First-principles data

Q: What does PBE give for monoclinic NbTaLu2O8 (P2, #3)?
A: The atomic volume is 12.5 Å³ per atom.

Q: What does PBE+D3(BJ) give for Sb4As3Br3 (C2/m)?
A: The atomic volume is 27.7 Å³ per atom.

Q: What does PBE give for Si6C3Sn2Ge (Cm)?
A: The atomic volume is 17.6 Å³ per atom.

Task: estimate the PBEsol result for rhombohedral AlCo (R-3m, #166).
Answer: atomic volume 12.0 Å³ per atom

Q: What does PBE give for orthorhombic Al5GaAs3P3 (Pmm2, #25)?
A: The atomic volume is 22.2 Å³ per atom.

Task: estimate the MACE-MPA-0 (machine-learned potential) result for monoclinic Pt3PdGe2Si2 (Pm, #6).
Answer: atomic volume 15.9 Å³ per atom

In the lab, Cd4RbAs3 (R-3m) shows a volume of 26.70 Å³/atom (200 K, diffraction).
Task: estimate the PBEsol result for monoclinic Cd4RbAs3 (C2/m, #12).
Answer: atomic volume 26.5 Å³ per atom

Q: What does PET-OMAD-S (machine-learned potential) give for hexagonal MoHfN2 (P-6m2, #187)?
A: The atomic volume is 12.4 Å³ per atom.

Task: estimate the SevenNet-l3i5 (machine-learned potential) result for orthorhombic NiCo2Si6 (Immm, #71).
Answer: atomic volume 12.9 Å³ per atom

When SnAg3 (Pmmn) is measured, the volume is 18.49 Å³/atom (diffraction).
Q: What does PET-OMat-S (machine-learned potential) give for ε-SnAg3?
A: The atomic volume is 19.5 Å³ per atom.

Q: What does PET-MAD-S 1.6 (machine-learned potential) give for rhombohedral ordered ZnSe0.2Te0.8 (R3m, #160)?
A: The atomic volume is 27.3 Å³ per atom.

In experiments on Fe (Fm-3m), the volume is 11.89 Å³/atom (diffraction).
Q: What does EAM (force field) give for fcc Fe (Fm-3m)?
A: The atomic volume is 11.7 Å³ per atom.

Q: What does PBE give for triclinic In5AlP5As (P1, #1)?
A: The atomic volume is 25.9 Å³ per atom.

Task: estimate the PBE result for BaPbTi2O6 (Pmm2).
Answer: atomic volume 14.0 Å³ per atom

Task: estimate the MACE-MPA-0 (machine-learned potential) result for trigonal Co8WTaTi2 (P3m1, #156).
Answer: atomic volume 12.4 Å³ per atom

When In2Te3 (F-43m) is measured, the volume is 35.18 Å³/atom (diffraction).
Q: What does PET-OMAD-S (machine-learned potential) give for Bi2Te3-type In2Te3 (R-3m, #166)?
A: The atomic volume is 29.6 Å³ per atom.